Computed values

Calculations on rhombohedral KCd4P3 (R-3m) (ε_biax = -1.5% in the (0001) plane) with DFT-PBEsol yield a volume of 23.3 Å³/atom. In the lab, unstrained KCd4P3 (R-3m) shows a volume of 24.20 Å³/atom (200 K, diffraction). With DFT (LDA), we obtain for orthorhombic Fe2CoNi (Pmmm) (ε_biax = -1% in the (001) plane) a density of states within about 0.2 eV of the Fermi level of 1.621 states/eV per atom, a mean Fermi velocity of 2.039 10⁵ m/s, a spin polarisation near the Fermi level of 33.50 %, a largest spin moment on one atom of 1.643 μB, an energy relative to the unstrained cell of 3.636 meV/atom and a mean in-plane stress, positive in tension of -5.681 GPa. Calculations on graphite (carbon) (P6_3/mmc) with rVV10 (remark: without LO-TO splitting) yield a highest zone-center phonon frequency of 1524 cm-1. In the lab, it shows a highest zone-centre phonon of 1588 cm⁻¹ (hexagonal graphite, infrared spectroscopy). With DFT-PBEsol, we obtain for orthorhombic Na4Co4PAs3 (Pmm2) a density of 4.834 g/cm³, a mean distance to the nearest neighbour of 2.466 Å, a lattice constant a of 3.747 Å, a lattice constant b of 7.507 Å, a lattice constant c of 7.126 Å and a mean distance from the Co site to its 8 nearest neighbours of 2.471 Å. Calculations on tetragonal SrPbZr2O6 (P4/mmm) with DFT-PBE yield a formation energy of -2.85 eV/atom. Calculations on monoclinic BaBiO3 (C2/m) with DFT (r2SCAN) yield a shortest distance from Bi to its first shell of neighbours of 2.127 Å and a longest distance from Bi to its first shell of neighbours of 2.303 Å. With MACE-MPA-0 (machine-learned potential), we obtain for monoclinic Zn4AlVO8 (P2/m) (under uniaxial strain of +2.4% in the [001] direction, other dimensions fixed) an energy relative to the unstrained cell of 4.167 meV/atom and a uniaxial stress, positive in tension of 5.204 GPa. With MACE-MPA-0+D3(BJ) (machine-learned potential), we obtain for RbLaF4 (R-3m) (+0.8% biaxial strain in the (0001) plane) an energy relative to the unstrained cell of 0.874 meV/atom and a mean in-plane stress, positive in tension of 0.886 GPa. With MACE-MPA-0 (machine-learned potential), we obtain for tetragonal ZrTaCSi (P4/mmm) a lowest optical phonon at the zone centre (negative if imaginary) of -120.9 cm⁻¹. With DFT (r2SCAN), we obtain for a two-dimensional crystal of Ge2PtS3Se3 (in the unit cell of Sn2PtS3Se3) a theoretical band gap of 1.09 eV. Calculations on rock-salt InN (Fm-3m) (+0.8% biaxial strain in the (001) plane) with GFN1-xTB (tight binding) yield a volume of 14.6 Å³/atom. As measured, unstrained InN (P63mc) has a volume of 15.39 Å³/atom (diffraction). With DFT-PBE, we obtain for β-tin silicon a density of states within about 0.2 eV of the Fermi level of 0.362 states/eV per atom and a mean Fermi velocity of 12.44 10⁵ m/s.